Computed values

## orthorhombic Nb5Cr (#65), under biaxial strain of +1% in the (001) plane
SevenNet-l3i5 (machine-learned potential) results
volume: 18 Å³ per atom

## orthorhombic Mg2TaN3 (#64)
PBEsol results
volume: 13 Å³ per atom

## rhombohedral Ti2VNi3 (#166), +1% [1-100] uniaxial strain
MEAM (force field) results
volume: 14 Å³ per atom

## C3H9ISn (P21/m), at 4.5 GPa
MN15-L results
remark: doubtful: the cells may differ in a second way, such as a distortion that only some of them made, so their differences needn't come from the stated change
computed band gap: 3.7 eV

## monoclinic Mg2MnCl6 (#12), moments aligned ferromagnetically
r²SCAN results
computed band gap: 3.1 eV

## hexagonal plutonium monosulfide (#194), initial structure: NiAs type
r²SCAN results
volume: 23 Å³ per atom
experiment: PuS (Fm-3m): volume = 21.14 Å³/atom (diffraction)

## MgNbCu2 (Fm-3m)
LDA results
density of states within about 0.2 eV of the Fermi level: 0.523 states/eV per atom
mean Fermi velocity: 4.396 10⁵ m/s
shear modulus (Hill average): 70.07 GPa
Young's modulus (Hill average): 183.1 GPa
elastic constant C11: 207.3 GPa
elastic constant C12: 132.8 GPa

## orthorhombic Ru2Co3Rh (#25)
r²SCAN results
computed band gap: 0.0 eV

## orthorhombic NbPdSi (#62), -1% [100] uniaxial strain
HISS results
computed band gap: 0.0 eV

## tetragonal Cu3AsS4 (#121), pressurized to 4.5 GPa
r²SCAN results
volume: 17 Å³ per atom
experiment: Cu3AsS4 (Pmn21) at ambient pressure: volume = 18.37 Å³/atom (diffraction)

## tetragonal EuCu4Sn2 (#140)
PBEsol results
density of states within about 0.4 eV of the Fermi level: 1.147 states/eV per atom
spin polarisation near the Fermi level: 75.45 %
largest spin moment on one atom: 6.808 μB

## Ir3Co4Pt (P4mm)
LDA results
computed band gap: 0.0 eV